PBE+D3 run on green phase CuY₂BaO₅ finished: volume = 14 Å³/atom; vs experiment: volume = 13.67 Å³/atom (diffraction)
rev-vdW-DF2 run on EuB₆ (Pm-3m) finished: volume = 10 Å³/atom; vs experiment: volume = 10.51 Å³/atom (diffraction)